DFT results

[CHGNet 0.3.0 (machine-learned potential)] alpha-O4SnW: average volume per atom = 14.5 Å³ per atom; vs measured: volume = 13.65 Å³/atom (diffraction)